compound & space group & measured & functional & intraband plasma frequency [eV] & rms Fermi velocity ⟨v_F²⟩^(1/2) [×10⁵ m/s] & ρ$_0$ × λ [×10⁻¹⁶ Ω m²] & minimum plasma frequency [eV] & max. plasma freq. [eV] & ρλ along the most favorable axis [×10⁻¹⁶ Ω m²] \\
\hline
HfPd & Cmcm & - & r²SCAN & 3.63 & 4.07 & 16.8 & 3.44 & 3.88 & 14.8 \\
CaAu11Sn & C2/m & - & r²SCAN & 5.02 & 8.51 & 17.5 & 4.54 & 5.35 & 15.6 \\
YbPtAl & Pnma & - & r²SCAN & 3.09 & 2.74 & 15.5 & 1.98 & 3.83 & 9.79 \\
ZrCuZn$_5$ & P4/mmm & - & r²SCAN & 5.13 & 6.18 & 12.5 & 4.96 & 5.21 & 12.3 \\
Sc6Ir2In & Immm & - & r²SCAN & 1.58 & 1.42 & 32.7 & 1.16 & 1.81 & 26.0 \\
AgZnGaAl$_2$ & P2$_1$/m & - & r²SCAN & 7.19 & 11.2 & 11.4 & 6.35 & 8.05 & 9.22 \\
Mg6AuSn & P4/mmm & - & r²SCAN & 6.44 & 9.86 & 12.4 & 6.38 & 6.56 & 12.0 \\
Y$_2$IrPd$_3$Ge$_4$ & P4mm & - & r²SCAN & 4.45 & 5.49 & 14.2 & 2.64 & 5.12 & 10.8 \\
FeSn & Pmma & FeSn (P6/mmm): plasma energy 1.62 eV (single crystal, in the basal plane) & r²SCAN & 5.07 & 6.11 & 13.4 & 4.25 & 5.51 & 11.9 \\
Nb$_2$InC & R$\bar{3}$m & - & r²SCAN & 4.48 & 5.22 & 13.7 & 4.42 & 4.60 & 13.0 \\
YAu$_2$Al$_4$ & Pnma & - & r²SCAN & 3.34 & 5.79 & 27.0 & 1.97 & 4.74 & 13.6 \\
ScZrMnNi3 & R3m & - & r²SCAN & 3.56 & 2.97 & 12.5 & 3.35 & 3.66 & 11.9 \\